| Crystal | Space group | System | Functional | Result | lab value |
|---|---|---|---|---|---|
| HfWSi | P3m1 | - | PBEsol | density of states within about 0.2 eV of the Fermi level 0.477 states/eV per atom; mean Fermi velocity 3.563 10⁵ m/s; shear modulus (Hill average) 36.85 GPa; Young's modulus (Hill average) 102.9 GPa; elastic constant C11 213.0 GPa; elastic constant C12 117.8 GPa | - |
| SrPd2Si2 | I4/mmm | - | LDA | density of states within about 0.2 eV of the Fermi level 0.559 states/eV per atom | - |
| RhPtNiAl3 | P4mm | - | r²SCAN | density of states within about 0.2 eV of the Fermi level 0.340 states/eV per atom | - |
| Ca2N | R-3m | - | PBEsol | density of states within about 0.2 eV of the Fermi level 0.296 states/eV per atom; mean Fermi velocity 4.640 10⁵ m/s; Drude plasma energy (mean over directions) 2.689 eV; Drude plasma energy (in the basal plane) 3.224 eV; Drude plasma energy (along c) 0.952 eV; resistivity times mean free path, ρλ (mean over directions) 31.54 10⁻¹⁶ Ω m² | plasma energy = 2.78 eV (Drude-Lorentz fit to reflectivity) |
| ZrVC2 | R-3m | - | PBE | density of states within about 0.2 eV of the Fermi level 0.449 states/eV per atom; mean Fermi velocity 3.973 10⁵ m/s | - |
| YC2 | P6/mmm | - | PBEsol | density of states within about 0.2 eV of the Fermi level 0.405 states/eV per atom | - |
| ScAu2Al | Fm-3m | - | PBEsol | density of states within about 0.2 eV of the Fermi level 0.446 states/eV per atom; mean Fermi velocity 7.033 10⁵ m/s; shear modulus (Hill average) 25.69 GPa; Young's modulus (Hill average) 72.36 GPa; elastic constant C11 151.3 GPa; elastic constant C12 121.8 GPa | - |
| Li2AuSn | F-43m | 16 GPa | LDA | density of states within about 0.2 eV of the Fermi level 0.211 states/eV per atom; mean Fermi velocity 11.71 10⁵ m/s | - |